Computed values

ordered Si0.5Ge0.5 (space group P3m1, no. 156)
functional: r2SCAN
cell volume per atom: 21.4 A^3/atom

wurtzite ZnO (space group P63mc, no. 186), at 20 GPa
functional: PBE
cell volume per atom: 11.0 A^3/atom
lab value: ZnO (P63mc) at ambient pressure: volume 11.90 Å³/atom (293 K, diffraction)